Calculated properties

[PBEsol] Al5P4Sb in Imm2, on the lattice of Ga5P4Sb: calculated energy band gap = 0.38 eV
[LDA] Bi3Al5Se3 in Pmm2: calculated energy band gap = 0.00 eV
[PBEsol] CdPb3SSe3 in Cm: calculated energy band gap = 0.64 eV
[SCAN] CuNaS in P63/mmc: calculated energy band gap = 0.79 eV
[HSE06] NbCoSi in F-43m: calculated energy band gap = 1.57 eV
[SCAN] TaSi3CGe3 in Pmm2: calculated energy band gap = 0.00 eV
[HSE06+D3(BJ)] 2H-tungsten diselenide in P63/mmc, 4.5 GPa: calculated energy band gap = 1.21 eV [lab value: WSe2 (2H, P63/mmc) at ambient pressure: band gap = 1.2 eV]
[r²SCAN] NbPdGe in P63/mmc: calculated energy band gap = 0.00 eV
[r2SCAN+D4] ordered K0.5Na0.5CaFBr2 in Amm2: calculated energy band gap = 5.21 eV
[LDA] defect zinc blende Si3P4, biaxial ε∥ = -1.5%, (110) plane: calculated energy band gap = 0.15 eV
[HSE06] Al2Ag4TiSc in P4/mmm: calculated energy band gap = 0.00 eV
[SCAN+rVV10] Sn4MgSe5 in R-3m, biaxial ε∥ = +1%, (0001) plane: calculated energy band gap = 0.00 eV